Simulation summary

As measured, CrPt3 (Pm-3m) has a volume of 14.52 Å³/atom (diffraction). r²SCAN gives L12 CrPt3 (Pm-3m) an average volume per atom of 15.0 Å³/atom. Experimentally, HfMo2 (Fd-3m) has a volume of 17.90 Å³/atom (diffraction). optB86b-vdW predicts that HfMo2 (Fd-3m) has an average volume per atom of 17.7 Å³/atom. Measurements on VPt3 (I4/mmm) find a volume of 14.58 Å³/atom (diffraction). BLYP predicts that TiAl3-type VPt3 has an average volume per atom of 15.8 Å³/atom. As measured, FeB (Pnma) has a volume of 8.23 Å³/atom (300 K, diffraction). PET-OMat (a learned potential that was trained on PBE), at its own relaxed structure and not DFT's gives β-FeB (Pnma) an average volume per atom of 8.0 Å³/atom. When Pd2MnSn (Fm-3m) is measured, the volume is 16.25 Å³/atom (diffraction). r2SCAN+rVV10 predicts that Heusler Pd2MnSn has an average volume per atom of 16.1 Å³/atom. Experimentally, CrC6O6 (Pnma) has a volume of 15.90 Å³/atom (diffraction). r²SCAN predicts that hexacarbonylchromium(0) (Pnma) has an average volume per atom of 15.5 Å³/atom. Measurements on FeV2O4 (Fd-3m) find a volume of 10.79 Å³/atom (diffraction). PBE predicts that FeV2O4 (Fd-3m) has an average volume per atom of 10.6 Å³/atom. Experiment gives AgPd(IO3)3 (P-1) a volume of 15.61 Å³/atom (173 K, diffraction). BLYP predicts that AgPd(IO3)3 (P-1) (remark: it relaxed far from the starting structure) has an average volume per atom of 19.5 Å³/atom.